Simulation summary

Sr2PbP2O8 (R-3m, no. 166) by r2SCAN+rVV10 → atomic volume 13 A^3/atom
PaSiO4 (I41/amd) by r²SCAN → atomic volume 13 A^3/atom
intermetallic Hf3ZrTiZn4 (I4mm, no. 107), spin polarisation off by r²SCAN → atomic volume 18 A^3/atom
HfMoO7Te (P1, no. 1) by r2SCAN+D4 → atomic volume 17 A^3/atom
SrCaZnN2 (I4mm) by r²SCAN → atomic volume 18 A^3/atom
Cs2CuFeCl6 (cesium copper iron chloride) (I4/mmm, no. 139) by r2SCAN+U+rVV10 → atomic volume 25 A^3/atom
AgTaS3 (silver tantalum sulfide) (Cmcm, no. 63) by r²SCAN → atomic volume 19 A^3/atom; vs experimental value: volume = 18.39 Å³/atom (diffraction)
Zr2WSn (F-43m) by r²SCAN → atomic volume 20 A^3/atom